DFT results

PBEsol predicts that the neutral V_Ga defect (site 1 of 2) in Ga2AlAs3 in P3m1, trigonal (24-atom cell, from the pure elements) (remark: doubtful) has a formation energy of 3.18 eV.

PBEsol predicts that the neutral V_Sn defect (site 1 of 2) in SnGe2 in P3m1, trigonal (24-atom cell) has a density of states within about 0.4 eV of the Fermi level of 0.296 states/eV per atom.

PBE+D3(BJ) gives a 2D form of WS2 in P6_3/mmc, hexagonal (1 layer) an ionization potential of 5.65 eV. When WS2 (R3m) is measured, the ionisation energy is 5.74 eV (film, 1 layer).

PBE predicts that the neutral Se_i defect in ordered AlSe0.75S0.25 in P3m1, trigonal (32-atom cell) has a calculated widest gap near the Fermi level of 1.062 eV and a calculated gap between filled and empty levels of 1.062 eV.

PBEsol gives an ordered Si2.5Ge1.5C(100) slab in Imm2, orthorhombic (7.0 Å film) a work function of 4.68 eV.

PBE gives a BiSb(11-20) slab in R3m, rhombohedral (6.7 Å film) an electron affinity of 4.31 eV.

SevenNet-0 (machine-learned potential) predicts that ZnAlGaSe4 in I-4, tetragonal has a formation energy of -0.75 eV/atom.

PET-OMat-S (machine-learned potential) gives FePtNi6 in Fm-3m a transverse speed of sound in a polycrystal of 2.943 km/s and an elastic Debye temperature of 431.4 K.

PBEsol predicts that the (010) surface of Nb2AsP in Imm2 (11.9 Å film) has a surface energy of 2.77 J/m2.

PBE+D3 gives zinc-blende CdTe in F-43m (remark: doubtful: it includes the strain energy of another functional's geometry) a formation energy of -0.42 eV/atom. Experimentally, CdTe (F-43m) has a formation enthalpy of -92 kJ/mol (298 K).

PBEsol predicts that the In_Zn defect (site 2 of 2) in ordered Cd0.4Zn0.6O in I-4m2, tetragonal (16.7% In) (remark: doubtful) has a lattice constant c of 24.13 Å.

PBE predicts that a neutral Zr vacancy in alpha-Zr in P63/mmc (36-atom cell) has a mean outward shift of the defect site's first shell of neighbours of -0.018 Å and a largest shift of a host atom of 0.040 Å.

PBE+rVV10L predicts that a BAlAsSb(11-20) slab in R3m, rhombohedral (7.8 Å film) has an electron affinity of 4.39 eV.

PBE predicts that ordered Ta0.75Nb0.25N in C2, monoclinic has a bulk modulus of 330 GPa.

r2SCAN predicts that ordered CaHf0.5Zr0.5S3 in Pmc2_1, orthorhombic has a hole mass (harmonic mean over directions) of 0.661 m_e.

HSEsol gives an ordered PbS0.6Se0.2Te0.2(11-20) slab in R3m, rhombohedral (4.3 Å film) a calculated band gap of 2.08 eV.

PBEsol predicts that HfMgB4 in Immm (remark: doubtful: it includes the strain energy of another functional's geometry) has an energy of mixing from MgB2 and HfB2 in the P6/mmm structure of 59.42 meV/atom.

HSE06 predicts that a Hg2ZnTe3(010) slab in Imm2, orthorhombic (13.8 Å film) has a calculated band gap of 1.28 eV.

HSE06@PBE predicts that the (100) surface of α-MgH2 in P42/mnm (11.3 Å film) has an electron affinity of 2.43 eV.

PBE gives a Fe2CoNi(100) slab in I-4m2, tetragonal (7.0 Å film) a surface energy of 2.34 J/m2.

AM05 gives a monoclinic HfO2(010) slab in P2_1/c, monoclinic (10.4 Å film) an electron affinity of 1.17 eV. Measurements on HfO2 (phase not stated) find an electron affinity of 2.7 eV.

LDA predicts that the neutral Mo_Se defect in ordered W0.5Mo0.5Se0.5Te1.5 in P3m1, trigonal (24-atom cell) has a net spin moment of the cell of 0.018 μB and a largest spin moment on one atom of 0.008 μB.

MACE-MPA-0 (machine-learned potential) gives Hf2TiSi3O12 in P2, monoclinic a formation energy of -3.17 eV/atom.

optB88-vdW predicts that the P_S defect (4-fold site) in AgTaS3 in Cmcm, orthorhombic (5.56% P) (remark: doubtful) has a density of states within about 0.4 eV of the Fermi level of 0.146 states/eV per atom.

PBEsol predicts that a Ta2NbGe6(001) slab in C222, orthorhombic (20.3 Å film) has a density of states within about 0.2 eV of the Fermi level of 0.573 states/eV per atom.

PBE+D3(BJ) gives the Te_Se defect (site 1 of 3) in nevskite (BiSe) in P-3m1, trigonal (1 in 18) a substitution energy of 0.32 eV.

r2SCAN gives the Cu_Hg defect in wurtzite HgS (1 in 18) (remark: doubtful: it includes the strain energy of another functional's geometry) a substitution energy of 0.30 eV.

WC predicts that the neutral V_Ge defect in β-Ge3N4 in P6_3/m, hexagonal (28-atom cell) has a net spin moment of the cell of 4 μB and a largest spin moment on one atom of 0.914 μB.

r2SCAN+D3(BJ) gives the Cl_Se defect (next to 2 Sn and 1 Ta) in TaSnS2Se2 in Pm, monoclinic (1 in 8) a density of states within about 0.4 eV of the Fermi level of 0.291 states/eV per atom.

PW91 gives the (110) surface of PbSnTe2 in P4/mmm (9.7 Å film) (remark: doubtful: it includes the strain energy of another functional's geometry) a surface energy of 0.14 J/m2.

SevenNet-0 (machine-learned potential) gives the neutral V_Ge defect in ordered MgGe0.5Si0.5O3 in R3, rhombohedral (40-atom cell, from the pure elements) a formation energy of 10.00 eV.

r2SCAN+D3(BJ) predicts that an α-quartz GeO2(0001) slab (5.7 Å film) has an electron affinity of 6.11 eV.